{"compound": "TaNbCo6", "space_group": "P4/mmm", "system": "+2.4% uniaxial strain along [001], other dimensions held", "method": "DFT (PBE)", "calculated band gap [eV]": 0.00}
{"compound": "In2SeS", "space_group": "P-6m2", "method": "PBE0@PBE", "calculated band gap [eV]": 1.77}
{"compound": "Bi2O2Se", "space_group": "I4/mmm", "system": "+3.6% biaxial strain in the (110) plane", "method": "DFT-LDA", "calculated band gap [eV]": 0.30}
{"compound": "LaYAl2O6", "space_group": "R32", "system": "+2% uniaxial strain along [0001]", "method": "HSE06@PBE", "calculated band gap [eV]": 6.45}
{"compound": "SnGeSi2P4", "space_group": "I-4", "method": "DFT (PBE)", "calculated band gap [eV]": 0.00}
{"compound": "ZrSn2S4Se2", "space_group": "P3m1", "method": "HSE06 hybrid DFT", "calculated band gap [eV]": 1.21}
{"compound": "InGa3O6", "space_group": "Cm", "system": "+2.25% strain along the [010] axis, no transverse cell relaxation", "method": "HSE06@PBE", "calculated band gap [eV]": 3.08, "lab value": "(In0.25Ga0.75)2O3 (alloy): band gap 4.55 eV (PLD film)"}
{"compound": "SnWO5", "space_group": "Pm", "system": "+1.5% biaxial strain in the (001) plane", "method": "DFT (PBE)", "calculated band gap [eV]": 0.34}
{"compound": "rock-salt NaF", "space_group": "Fm-3m", "system": "(111) biaxial strain, ε = +0.75%", "method": "SCAN", "calculated band gap [eV]": 6.98, "lab value": "unstrained NaF (NaCl structure, Fm-3m): band gap 11.6 eV"}
{"compound": "GaSc3N4", "space_group": "Pmmm", "method": "HSE06 hybrid DFT", "calculated band gap [eV]": 1.57}
{"compound": "SiO2", "space_group": "C2", "method": "HSE06@PBE", "calculated band gap [eV]": 7.54, "lab value": "SiO2 (phase not stated): band gap 8.95 eV"}
{"compound": "InGa2YN4", "space_group": "P-42m", "method": "HSE06 hybrid DFT", "calculated band gap [eV]": 2.04}
{"compound": "W2CO", "space_group": "Cc", "system": "at 2 GPa", "method": "r2SCAN meta-GGA", "calculated band gap [eV]": 0.00}
{"compound": "β-GaN", "system": "(001) biaxial strain, ε = +1.6%", "method": "HSE06@PBE", "calculated band gap [eV]": 2.81, "lab value": "unstrained GaN (zincblende, F-43m): band gap 3.3 eV (0 K, direct)"}
{"compound": "WC-type CrC", "method": "DFT-LDA", "calculated band gap [eV]": 0.00}
{"compound": "TaWS4", "space_group": "P-6m2", "system": "+1% biaxial strain in (0001), no Poisson relaxation", "method": "DFT-LDA", "calculated band gap [eV]": 0.00}
{"compound": "W4Se7Te", "space_group": "P3m1", "system": "(0001) biaxial strain, ε = +1.5%", "method": "PBE0@PBE", "calculated band gap [eV]": 1.71}
{"compound": "InGa3S4", "space_group": "P3m1", "system": "+1.5% strain applied along the [1-100] axis", "method": "HSE06@PBE", "calculated band gap [eV]": 1.88}
{"compound": "PtPdSi", "space_group": "P42/mmc", "method": "DFT (PBE)", "calculated band gap [eV]": 0.00}
{"compound": "Sc2GaN3", "space_group": "P-3m1", "method": "DFT (PBE)", "calculated band gap [eV]": 0.83}
{"compound": "rock-salt CaS", "space_group": "Fm-3m", "system": "at 1.5 GPa", "method": "GW (G₀W₀@LDA)", "calculated band gap [eV]": 4.15, "lab value": "CaS (Fm-3m) at ambient pressure: band gap 4.5 eV"}
{"compound": "PdNiGeSi", "space_group": "Pm", "system": "+1.8% shear strain between [100] and [010]", "method": "DFT-LDA", "calculated band gap [eV]": 0.00}
{"compound": "GeSi7", "space_group": "P-43m", "system": "+2% strain along the [111] axis, no transverse cell relaxation", "method": "GW (G₀W₀@PBE)", "calculated band gap [eV]": 0.82}
{"compound": "Ba2LaVO6", "space_group": "C2/m", "method": "HSE06 hybrid DFT", "calculated band gap [eV]": 2.92}
{"compound": "C", "system": "2D slab", "method": "PBE+D3(BJ)", "calculated band gap [eV]": 0.00}
{"compound": "Tl3VSe4", "space_group": "I-43m", "method": "GW (G₀W₀@PBE)", "calculated band gap [eV]": 2.49}
{"compound": "Ga4P3As", "space_group": "P-4m2", "system": "-2.4% biaxial strain in the (001) plane", "method": "HSE06@PBE", "calculated band gap [eV]": 1.74, "lab value": "GaP0.75As0.25 (alloy, F-43m): band gap 2.12 eV (300 K, indirect, single-crystal epitaxial film, optical measurement)"}
{"compound": "GaAl2N3", "space_group": "P3m1", "method": "GW (G₀W₀@LDA)", "calculated band gap [eV]": 4.41, "lab value": "GaAl2N3 (alloy, P63mc): band gap 4.87 eV (film, optical transmittance and reflectance)"}
{"compound": "Al2PAs", "space_group": "R3m", "method": "GW (G₀W₀@PBE)", "calculated band gap [eV]": 2.05}
{"compound": "ZrS2", "space_group": "P-3m1", "method": "GW (G₀W₀@PBE)", "calculated band gap [eV]": 1.47, "lab value": "band gap 1.68 eV (n-type)"}
{"compound": "LaTaO4", "space_group": "P2/c", "system": "on the lattice of YTaO4", "method": "r2SCAN meta-GGA", "calculated band gap [eV]": 4.55}
{"compound": "NiAs-type MoN", "method": "AM05", "calculated band gap [eV]": 0.00, "lab value": "MoN (P63mc): band gap 0 eV (a metal, no gap)"}